Computed values

Q: What does r2SCAN give for rock-salt yttrium monoantimonide (Fm-3m)?
A: The formation energy per atom is -1.40 eV per atom.
Experimentally, it has a formation enthalpy of -50 kcal/mol, or -1.08 eV/atom (NaCl type).

Task: estimate the rev-vdW-DF2 result for La2TeI2 (R-3m).
Answer: formation energy per atom -1.52 eV per atom

Q: What does r2SCAN give for alpha-thorium disilicide?
A: The formation energy per atom is -0.61 eV per atom.
Experimentally, it has a formation enthalpy of -166.8 kJ/mol (298 K, direct synthesis calorimetry).

Q: What does r2SCAN give for Mg3Ir (P63cm)?
A: The formation energy per atom is -0.35 eV per atom.

Task: estimate the r2SCAN result for PbSnO3 (Imma).
Answer: formation energy per atom -1.57 eV per atom

Task: estimate the r2SCAN result for GdHSe (P-6m2).
Answer: formation energy per atom -1.64 eV per atom

Task: estimate the r²SCAN+rVV10 result for NaBOTe (Cmc21).
Answer: formation energy per atom -1.34 eV per atom

Task: estimate the r²SCAN+rVV10 result for copper(I) perrhenate (Cmcm).
Answer: formation energy per atom -1.43 eV per atom